zinc-blende GaN (F-43m, No. 216) was studied in DFT (LDA), where its mean atomic volume equals 12 Å^3/atom. Measurements on GaN (P63mc) find a volume of 11.52 Å³/atom (diffraction).

Ni3Ge (I4/mmm, No. 139) was studied in HISS, where its computed band gap Eg equals 0.0 eV.